tetragonal ordered Al0.5In0.5N (P4/mmm), under 3 GPa
functional: LDA
volume: 10.3 Å³ per atom

rhombohedral BiSb3Se3Te3 (R3m), under 3 GPa
functional: r²SCAN+D3(BJ)
volume: 28.2 Å³ per atom

fluorite-type stannic oxide (Fm-3m), under 3 GPa
functional: rigid-ion Morse (force field)
volume: 10.7 Å³ per atom
experiment: SnO2 (P42/mnm) at ambient pressure: volume = 11.97 Å³/atom (diffraction)

rhombohedral AlBi2FeO6 (R3), uniaxial strain ε = +3% along [0001]
functional: MACE-MPA-0 (machine-learned potential)
remark: not the ground state
volume: 12.7 Å³ per atom

cubic europium disilicide (P4132)
functional: MACE-MPA-0 (machine-learned potential)
volume: 22.0 Å³ per atom
experiment: EuSi2 (P6/mmm): volume = 21.24 Å³/atom (diffraction)

orthorhombic Co2PtRuSi8 (Pmmm)
functional: r²SCAN+rVV10
volume: 13.8 Å³ per atom

orthorhombic Ag3Cu3Sn2 (Pmm2), +0.75% biaxial strain parallel to (100)
functional: PET-MAD-S 1.6 (machine-learned potential)
volume: 16.7 Å³ per atom

rhombohedral ordered Mg0.5Zn0.5Fe2O4 (R3m)
functional: PBE+U
volume: 11.0 Å³ per atom

NbSnS2Se2 (P-6m2), at 6 GPa
functional: PBE+D3(BJ)
volume: 19.3 Å³ per atom

orthorhombic cadmium(II) chloride (Ibam)
functional: PBE+D3(BJ)
volume: 27.5 Å³ per atom
experiment: CdCl2 (R-3m): volume = 24.94 Å³/atom (diffraction)

rhombohedral ordered In0.75Ga0.25P0.25As0.75 (R3m), uniaxial strain ε = +3% along [11-20]
functional: PET-OMAD-S+D3(BJ) (machine-learned potential)
volume: 25.7 Å³ per atom

hexagonal AsV9W4 (P63/mmc)
functional: PBE
volume: 15.5 Å³ per atom

tetragonal CaO6PbTi2 (P4mm)
functional: r2SCAN
volume: 12.2 Å³ per atom

monoclinic ordered InGa0.5Al0.5O3 (Cm)
functional: MACE-MPA-0 (machine-learned potential)
volume: 12.3 Å³ per atom

orthorhombic CaKO4V (Cmcm)
functional: PBE+U
volume: 15.8 Å³ per atom

rhombohedral CoCuS2 (R-3m)
functional: MACE-MPA-0 (machine-learned potential)
volume: 16.0 Å³ per atom